Computed values

Ta5Nb5Ge6 (Cm) (+1.2% shear strain between [010] and [100]) was studied in DFT (PBEsol), where its density of states within about 0.4 eV of the Fermi level equals 0.398 states/eV per atom, its energy relative to the unstrained cell equals 1.037 meV/atom and its shear stress equals 1.682 GPa. Within DFT (PBEsol), filled skutterudite Ru4LaP12 (uniaxial [001] strain of -0.5%) is found to have a density of states within about 0.4 eV of the Fermi level of 0.204 states/eV per atom, an energy relative to the unstrained cell of 0.303 meV/atom and a uniaxial stress, positive in tension of -1.296 GPa. Within DFT (LDA), δ-MoN (P63mc) (started as P63mc) is found to have a density of states within about 0.4 eV of the Fermi level of 0.396 states/eV per atom. Zr8CN3 (No. 21) (pressure: 4 GPa) was studied in DFT (PBE), where its density of states within about 0.4 eV of the Fermi level equals 0.489 states/eV per atom. vanadyl molybdate (No. 85) (under biaxial strain of -1.2% in the (001) plane) was studied in DFT (LDA), where its density of states within about 0.4 eV of the Fermi level equals 0.282 states/eV per atom, its spin polarisation near the Fermi level equals 10.98 % and its largest spin moment on one atom equals 0.229 μB. In experiments on unstrained VMoO5 (P4/n), the ordered moment is 0.41 μB (for V, 2 K, neutron powder diffraction). Within DFT (r2SCAN), tungsten trisulfide (No. 191) is found to have a density of states within about 0.4 eV of the Fermi level of 0.478 states/eV per atom. Within DFT (r2SCAN), Nb3HfSi4 (No. 59) is found to have a density of states within about 0.4 eV of the Fermi level of 0.442 states/eV per atom. TiTaNbIr9 (P4mm) was studied in DFT (r2SCAN), where its density of states within about 0.4 eV of the Fermi level equals 0.431 states/eV per atom. Within revPBE, Sn2Si6C7Ge (No. 156) is found to have a density of states within about 0.4 eV of the Fermi level of 0.108 states/eV per atom. Within DFT (PBEsol), Ga2InSb3As2P4 (No. 1) is found to have a density of states within about 0.4 eV of the Fermi level of 0.189 states/eV per atom. Ta5Ge3 (No. 140) (+1.5% (001) biaxial strain, out-of-plane dimension fixed) was studied in DFT (PBEsol), where its density of states within about 0.4 eV of the Fermi level equals 0.391 states/eV per atom, its energy relative to the unstrained cell equals 11.54 meV/atom and its mean in-plane stress, positive in tension equals 7.058 GPa. Within DFT (PBE), VTi2WO8 (No. 47) is found to have a density of states within about 0.4 eV of the Fermi level of 0.490 states/eV per atom, a spin polarisation near the Fermi level of 54.28 % and a largest spin moment on one atom of 1.276 μB. Within LDA (VWN), Ni2PtCoSi4 (No. 11) (under biaxial strain of +1.6% in the (001) plane) is found to have a density of states within about 0.4 eV of the Fermi level of 0.311 states/eV per atom. In5Ag4Au3 (No. 156) (under biaxial strain of +1% in the (0001) plane) was studied in PBE+D3(BJ), where its density of states within about 0.4 eV of the Fermi level equals 0.349 states/eV per atom, its energy relative to the unstrained cell equals 1.184 meV/atom and its mean in-plane stress, positive in tension equals 0.802 GPa. NbWMo2S8 (P3m1) (+1% biaxial strain in the (0001) plane) was studied in optB88-vdW (remark: doubtful), where its density of states within about 0.4 eV of the Fermi level equals 0.191 states/eV per atom. Within DFT (PBEsol), Ni2PtRu2Si10 (No. 160) is found to have a density of states within about 0.4 eV of the Fermi level of 0.310 states/eV per atom.